* MgAuGa (F-43m): DFT (r2SCAN) volume per atom 19.8 Å^3/atom [experimental value: MgAuGa (P-62m): volume = 17.62 Å³/atom (296 K, diffraction)]
* LiAgCaCl4 (Imma): DFT (r2SCAN) volume per atom 24.1 Å^3/atom
* Sr4IrGa3 (Pmm2): DFT (r2SCAN) volume per atom 29.7 Å^3/atom
* Rb3Dy2HoS6 (C2/m): r2SCAN+rVV10 volume per atom 26.7 Å^3/atom